Simulation summary

Na₃Sr₃GaAs₄ (P6₃mc, no. 186) was studied in r²SCAN, where its r2SCAN high-frequency relative permittivity equals 7.33.
Within r²SCAN, Ag₂TiSe₃ (C2/m, no. 12) is found to have a r2SCAN high-frequency relative permittivity of 13.42.
GeTeS (P2₁/c, no. 14) was studied in r²SCAN, where its r2SCAN high-frequency relative permittivity equals 7.17.
YGa3N4 (Cm) was studied in r²SCAN, where its r2SCAN high-frequency relative permittivity equals 6.12.
CaGe₄O₉ (P321, no. 150) was studied in r²SCAN, where its r2SCAN high-frequency relative permittivity equals 3.26.
Within r²SCAN, AgZn₂GaO₄ (Pmn2₁, no. 31) is found to have a r2SCAN high-frequency relative permittivity of 4.68.
zinc rhodium oxide (ZnRh₂O₄) (Fd3̄m, no. 227) was studied in r²SCAN, where its r2SCAN high-frequency relative permittivity equals 7.17.
α-quartz germanium dioxide (P3₂21, no. 154) was studied in r²SCAN, where its r2SCAN high-frequency relative permittivity equals 2.94. In experiments on GeO2 (P42/mnm), the electronic permittivity is 4.4 (along c).
RbZr2(AsO4)3 (R-3c) was studied in r²SCAN, where its r2SCAN high-frequency relative permittivity equals 3.03.
Within r²SCAN, walstromite (BaCa₂Si₃O₉) is found to have a r2SCAN high-frequency relative permittivity of 2.88.
Ag₂BeSnTe₄ (I4̄, no. 82) was studied in r²SCAN, where its r2SCAN high-frequency relative permittivity equals 10.82.
ordered In₁.₅Ga₀.₅O₃ (Ia3̄, no. 206) was studied in r²SCAN, where its r2SCAN high-frequency relative permittivity equals 4.28.
Within r²SCAN, cadmium tin phosphide chalcopyrite is found to have a r2SCAN high-frequency relative permittivity of 10.74. Experiment gives CdSnP2 (I-42d) an electronic permittivity of 10 (chalcopyrite).
PtSe2 (R-3m) was studied in r²SCAN, where its r2SCAN high-frequency relative permittivity equals 14.42.
BaWN3 (P21/c) was studied in r²SCAN, where its r2SCAN high-frequency relative permittivity equals 7.28.
Within r²SCAN, CsNbN₂ (Fd3̄m, no. 227) is found to have a r2SCAN high-frequency relative permittivity of 6.57.